Simulation summary

As measured, CsInTe2 (C2/c) has a volume of 42.56 Å³/atom (293 K, diffraction). When CsInTe₂ (space group C2/c, No. 15) is calculated with MS2, the mean atomic volume is 43.9 Å3/atom.
We ran GGA-PBEsol on KB₆ (space group Pm-3m, No. 221) and found that its mean atomic volume is 10.6 Å3/atom.
As measured, Cs2CdGe3S8 (P212121) has a volume of 28.32 Å³/atom (293 K, diffraction). When Cs₂CdGe₃S₈ (space group P2₁2₁2₁, No. 19) is calculated with revPBE+D3, the mean atomic volume is 27.7 Å3/atom.
When WCl₄ (space group C2/m, No. 12) is calculated with revPBE, the mean atomic volume is 38.8 Å3/atom.
We ran vdW-DF-cx on AlB2-type NbB₂ (space group P6/mmm, No. 191) and found that its mean atomic volume is 9.2 Å3/atom.
In the lab, LaGaO3 (Pnma) shows a volume of 11.78 Å³/atom (diffraction). We ran AM05 on orthorhombic LaGaO₃ (space group Pnma, No. 62) and found that its mean atomic volume is 11.8 Å3/atom.
In experiments on PdGa (P213), the volume is 14.68 Å³/atom (295 K, diffraction). When FeSi-type PdGa is calculated with rev-vdW-DF2, the mean atomic volume is 15.0 Å3/atom.
Experimentally, AgF (Fm-3m) has a volume of 14.89 Å³/atom (diffraction). We ran r2SCAN+D4 on NaCl-type AgF and found that its mean atomic volume is 14.7 Å3/atom.
Measurements on Rb2AgVS4 (Fddd) find a volume of 28.16 Å³/atom (diffraction). We ran PBE+U on Rb₂AgVS₄ (space group Fddd, No. 70) and found that its mean atomic volume is 29.9 Å3/atom.
Experiment gives Gd5Si3 (P63/mcm) a volume of 25.19 Å³/atom (diffraction). When Gd5Si3 (space group P63/mcm) is calculated with PET-OMATPES (a learned potential that was trained on r2SCAN), at its own relaxed structure and not DFT's, the mean atomic volume is 25.3 Å3/atom.
When TlTiO(PO4) (Pna21) is measured, the volume is 13.72 Å³/atom (293 K, diffraction). When TlTiO(PO₄) (space group Pna2₁, No. 33) is calculated with HSEsol, the mean atomic volume is 13.6 Å3/atom.
In experiments on NdTe2 (P4/nmm), the volume is 29.30 Å³/atom (diffraction). When NdTe₂ (space group P4/nmm, No. 129) is calculated with B3LYP, the mean atomic volume is 32.5 Å3/atom.
When alpha-ThSi2-type LaSi₂ is calculated with HSE06+D3, the mean atomic volume is 20.6 Å3/atom.
As measured, AgGaSe2 (I-42d) has a volume of 24.26 Å³/atom (diffraction). We ran r2SCAN+rVV10 on chalcopyrite AgGaSe₂ and found that its mean atomic volume is 24.5 Å3/atom.
In the lab, KIn(TeO3)2 (Pnma) shows a volume of 16.01 Å³/atom (298 K, diffraction). When KIn(TeO₃)₂ (space group Pnma, No. 62) is calculated with HSE, the mean atomic volume is 16.7 Å3/atom.
When CuWO4 (P-1) is measured, the volume is 11.02 Å³/atom (diffraction). When triclinic CuWO₄ (space group P-1, No. 2) is calculated with optB86b-vdW, the mean atomic volume is 11.2 Å3/atom.